- AcLuS3 [#62]: r²SCAN calculated Kane energy of the transition across the least direct gap 0.00 eV
- S2Ta [#166]: r²SCAN root-mean-square Fermi velocity 6.21 10⁵ m/s, mean plasma frequency within the layers in r2SCAN 5.73 eV
- Al2CdSe4 [#227]: r²SCAN+rVV10 volume 23 Å³ per atom [experiment: Al2CdSe4 (I-4): volume 25.20 Å³/atom (diffraction)]
- NaLiZnTe2 [P3m1]: r²SCAN+rVV10 (remark: without LO-TO splitting) top optical phonon 351 cm⁻¹
- Ba2CdCl6 [#189]: r²SCAN+rVV10 volume 26 Å³ per atom
- CsTl3(TeO3)2 [P21]: r²SCAN+rVV10 change of the mean refractive index with pressure 63.00 10⁻³ per GPa, largest stress-optic coefficient 35.9 per TPa, largest acousto-optic figure of merit for longitudinal sound 196.8 10⁻¹⁵ s³/kg, largest Brillouin figure n⁷p²/ρv 832.4 10⁻⁹ m² s/kg
- GdH6Os [#160]: r²SCAN highest vibration at Γ, without the longitudinal shift 2020 cm⁻¹, lowest optical vibration -481 cm⁻¹
- OsSbTi6 [#123]: r²SCAN volume 17 Å³ per atom
- In2Sr3 [#139]: r²SCAN width of the hyperbolic range of photon energy 0.00 eV, chroma C* 9, lightness L* 81, redness a* 8, yellowness b* 5, least plasma energy over polarisations 3.29 eV
- Cl6Pb2Sn [#14]: r²SCAN+rVV10 density 5.31 g/cm³, cohesive energy 3.33 eV/atom
- As4Mg5Sr [#164]: HSE calculated least direct gap 1.95 eV
- Al3CLiO3 [#36]: r²SCAN energy of formation -2.2 eV per atom
- N16PbSn11 [#115]: HSE energy of formation 0.3 eV per atom
- Al5C6N4Si5 [#156]: a learned potential, Reuss's bound at 300 K, on a structure that the potential relaxed and DFT didn't Reuss bulk modulus at 300 K by a learned potential 207.1 GPa
- Lu3Sc2Ga3O12 [Ia-3d]: r²SCAN, of the electrons alone, at long wavelengths refractive index 1.988, birefringence 0.000
- TlF [P4/nmm]: r²SCAN+rVV10 static permittivity 26
- Ca4GeN4 [#14]: r²SCAN energy of formation -1.0 eV per atom
- CGaNi3 [#221]: r²SCAN width of the hyperbolic range of photon energy 0.00 eV, chroma C* 11, lightness L* 68, redness a* 0.00, yellowness b* 11, least plasma energy over polarisations 4.06 eV
- CuHLiPt2 [#123]: r²SCAN energy of formation -0.4 eV per atom
- LiInMo3O8 [P3m1]: r²SCAN+U energy of formation -2.0 eV per atom
- Cl2OTi [#71]: r²SCAN+D4 with independent particles and HSE06's gap spread of the onset of absorption between polarisations 0.09 eV
- AgPtTe3 [#160]: optB86b-vdW volume 27 Å³ per atom
- O2PbPd [#74]: r²SCAN volume 15 Å³ per atom [experiment: volume 15.05 Å³/atom (diffraction)]
- 2H-S2Sn: r²SCAN+rVV10 with independent particles and HSE06's gap, at long wavelengths long-wave birefringence by independent particles 0.122, long-wave refractive index by independent particles 2.64 [experiment: size of the birefringence 0.69 (CdI2 type, single crystal, at 690 nm), refractive index 2.85 (in the basal plane)]